| Formula | Symmetry | Case | Method | Remark | Result | lab value |
|---|---|---|---|---|---|---|
| MnV | Pm-3m | - | CHGNet 0.3.0 (machine-learned potential) | - | longitudinal acoustic velocity (polycrystalline average) 5.660 km/s; shear sound speed (polycrystalline) 2.106 km/s; θD^el 311.6 K | - |
| CFTS | Fmm2, #42 | +0.5% uniaxial strain along [100] | PBE0 | - | calculated energy band gap 1.91 eV | unstrained Cu2FeSnS4 (I-42m): band gap 1.52 eV (powder, flower-like particles, microwave synthesis) |
| wurtzite zinc selenide | P6_3mc, #186 | +1.2% biaxial strain in the (10-10) plane | Stillinger-Weber (force field) | without LO-TO splitting | top zone-centre optical mode 334 cm^-1 | unstrained ZnSe (zinc blende, F-43m): highest zone-centre phonon 205 cm⁻¹ (powder, 300 K, Raman scattering) |
| CSi5 | P3m1 | - | DFT-PBEsol | - | density of states within about 0.2 eV of the Fermi energy 0.133 states/eV per atom; polycrystalline shear modulus in the Voigt-Reuss-Hill approximation 56.91 GPa; Young's modulus E in the Hill approximation 144.0 GPa; elastic stiffness constant C11 157.4 GPa; elastic stiffness constant C12 53.58 GPa; elastic stiffness constant C13 65.48 GPa | - |
| IrPdPt2Si4 | Pm, #6 | - | DFT-PBE | - | mean distance between the palladium site and the 10 closest atoms 2.698 Å | - |
| H4Mg3O5 | P-3m1, #164 | +2.4% uniaxial strain along [1-100] | PBE+D3(BJ) | - | volume 8.3 Å³/atom | - |
| nickel(II) oxide | Fm-3m, #225 | - | DFT-PBEsol | not the ground state | compression modulus 178 GPa | bulk modulus 192 GPa (low-pressure distorted rock salt, powder, 295 K, synchrotron XRD in diamond anvil cell) |
| AlGa4In2ScSe12 | P1, #1 | -1.5% biaxial strain in the (010) plane | PBEsol0 | - | calculated energy band gap 1.97 eV | - |
| AlCuSe4Zn2 | I-42m, #121 | - | PET-OMat-S (machine-learned potential) | - | frequency of the lowest Γ-point optical mode (negative values denote imaginary frequencies) 65.43 cm^-1 | - |
| CsOs2O6 | Fd-3m | -1.5% biaxial strain in the (001) plane | DFT-PBE | - | calculated energy band gap 0.00 eV | unstrained CsOs2O6 (β-pyrochlore, Fd-3m): band gap 0 eV (a metal, no gap) |
| SiTi | I-4m2, #119 | - | DFT-PBE | - | volume 16.0 Å³/atom | - |
| PtCu5 | C2/m | - | EAM (force field) | - | volume 11.8 Å³/atom | - |
| ordered Al0.25In0.75N | Cm, #8 | - | hybrid DFT (HSE06) | - | calculated minimum vertical band gap 1.432 eV | - |
| MgAl2O4 spinel | Fd-3m | -1% biaxial strain in the (001) plane | rigid-ion Morse (force field) | - | elastic strain energy 1.222 meV per atom; direction-averaged in-plane stress σip (positive for tension) -2.130 GPa | - |
| AlAs4Ga6N3 | R3m, #160 | - | DFT-PBEsol | - | lattice parameter a 3.657 Å; lattice constant c 63.62 Å; crystallographic density Dx 5.319 g/cc; mean distance to the closest neighbouring atom 2.158 Å; shortest N nearest-neighbour distance 1.928 Å; distance from N to its farthest first-shell neighbor 2.180 Å | - |
| ordered In0.75Ga0.25Se | P3m1, #156 | +1% biaxial strain in the (0001) plane, other dimensions held | rev-vdW-DF2 | - | elastic strain energy 1.392 meV per atom; direction-averaged in-plane stress σip (positive for tension) 0.800 GPa | - |